Within HSE06, orthorhombic BaO$_{3}$Ti (+0.75% biaxial strain in the (010) plane) is found to have a calculated direct band gap of 3.809 eV. In experiments on unstrained BaO3Ti (tetragonal, P4mm), the smallest direct gap is 3.13 eV (single crystal, 298 K, from k^2 extrapolation, optical absorption edge).
Within PBE, CdFSbSr (P4/nmm) is found to have a calculated direct band gap of 0.773 eV.
BiF$_{6}$K (P4$_{2}$/mcm) (at 8 GPa) was studied in WC, where its calculated direct band gap equals 2.264 eV.
Within HSE06@PBE, Al$_{2}$NbO$_{8}$Ta (Cm) (-0.75% biaxial strain in the (001) plane) is found to have a calculated direct band gap of 5.888 eV.
CdMg2ZnTe4 (P-42m) (-1% uniaxial strain along [100]) was studied in HSE06@PBE, where its calculated direct band gap equals 2.360 eV.
Within PBE+SOC, AuBrClNa (R3m) (on the lattice of NaAgClBr) is found to have a calculated direct band gap of 0.772 eV.
Ge4OS3 (Pm) (-2.4% uniaxial strain along [010], other dimensions held) was studied in HSE06@PBE (remark: doubtful: differences from other cells or methods may come from unequal k-meshes, smearings or other settings), where its calculated direct band gap equals 1.819 eV.
alpha-AlH$_{3}$ was studied in GW (G0W0 from PBE), where its calculated direct band gap equals 4.340 eV. When AlH3 (R-3c) is measured, the optical gap is 3.72 eV (powder, UV-vis diffuse reflectance absorption edge).
Within HSE06@PBE, GeSiO4 (Cmmm) (on the lattice of HfSiO4) is found to have a calculated direct band gap of 3.058 eV.
AsBrPbSr (Pmm2) (on the lattice of SrPbAsI) was studied in LDA (remark: doubtful: the gap is so narrow that the bands may be crossed or inverted), where its calculated direct band gap equals 0.945 eV.
A 2D form of GaSe (+2.4% biaxial strain in its plane) was studied in HSE06@PBE, where its calculated direct band gap equals 2.487 eV.
Within PBE, Ge$_{2}$O$_{8}$SiZr (C2) (-1.5% biaxial strain in the (001) plane) is found to have a calculated direct band gap of 4.240 eV.
Mo$_{3}$Se$_{2}$Te$_{6}$W (P3m1) (+1.5% uniaxial strain along [0001]) was studied in HSE06@PBE, where its calculated direct band gap equals 1.371 eV.
Within HSE06@PBE, AlO$_{6}$Sr$_{2}$Ta (C2/m) is found to have a calculated direct band gap of 5.518 eV.
Within PBEsol, a sheet of MoTe2 is found to have a calculated direct band gap of 1.191 eV.
AlIn$_{4}$P$_{2}$Sb$_{3}$ (Imm2) (-0.5% biaxial strain in the (001) plane) was studied in PBE0, where its calculated direct band gap equals 1.196 eV.
Cu$_{2}$O (Pn$\bar{3}$m) (+2.4% biaxial strain in the (001) plane, other dimensions held) was studied in MS2, where its calculated direct band gap equals 0.550 eV. Measurements on unstrained Cu2O (Pn-3m) find a band gap of 2.17 eV.
Cl$_{6}$K$_{3}$Sc (Fm$\bar{3}$m) was studied in SCAN, where its calculated direct band gap equals 4.639 eV.
Within vdW-DF, KLaO$_{6}$Zr$_{2}$ (P4/mmm) is found to have a calculated direct band gap of 3.310 eV.
Within HSE06@PBE, LaLuO$_{8}$Ta$_{2}$ (C2) is found to have a calculated direct band gap of 6.056 eV.
Within HSE06@PBE, CdK$_{4}$P$_{2}$ (R$\bar{3}$m) is found to have a calculated direct band gap of 1.619 eV.
Within B3LYP, S$_{2}$Se$_{2}$SnZr (P3m1) is found to have a calculated direct band gap of 2.438 eV.
Ca$_{2}$O$_{6}$SnTi (P4/mmm) was studied in WC, where its calculated direct band gap equals 2.410 eV.
Cd$_{7}$HgS$_{6}$Se$_{2}$ (Cm) was studied in HSE06, where its calculated direct band gap equals 1.573 eV.